formula	symmetry	case	theory	V/N [Å³ per atom]	experiment
ordered AlP0.25As0.25Sb0.5	Cm, monoclinic	-3% uniaxial strain along [001]	hybrid DFT (HSE06)	24.8	-
ordered Sr0.5Ca0.5F2	Cmcm, orthorhombic	-	PET-OMat-S (machine-learned potential)	18.5	-
Ruddlesden-Popper Ba2ZrO4	I4/mmm, tetragonal	-	DFT-PBEsol	16.7	volume = 17.16 Å³/atom (diffraction)
Au4AgCuAl2	R-3m, rhombohedral	-	DFT (r2SCAN)	15.9	-
ordered Al0.5Ga0.5N	P3m1, trigonal	-	PET-OMAD-S+D3(BJ) (machine-learned potential)	8.7	-
MnFeGa	Pnma, orthorhombic	-	DFT-PBEsol	12.4	-
K2Ti4O9	C2/m, monoclinic	+1.2% uniaxial strain along [010]	hybrid DFT (HSE06)	13.4	-
AgAuIn3	P2/m, monoclinic	-	MACE-MPA-0 (machine-learned potential)	23.9	-
HgGaCl4	P-1	-1.2% uniaxial strain along [100]	DFT (LDA)	23.6	-
C5H4N2Se2	P2_1/m, monoclinic	-	r2SCAN+D3(BJ)	11.8	-
MnAu2In	Pmmm, orthorhombic	-	DFT (LDA)	16.6	-
Fe2Pt3Co7	C2/m, monoclinic	-	DFT (r2SCAN)	12.4	-
UCd2O5	C2/c, monoclinic	-	PET-MAD-S 1.6 (machine-learned potential)	14.6	-
SnGe2STe2	Imm2	-	DFT (r2SCAN)	27.4	-
ordered NaCdGe0.5Sn0.5	P-6m2, hexagonal	-	r2SCAN+SOC	23.6	-
ordered MgGa0.5Al1.5O4	R3m, rhombohedral	-2.4% biaxial strain in the (10-10) plane	DFT-PBEsol	9.3	-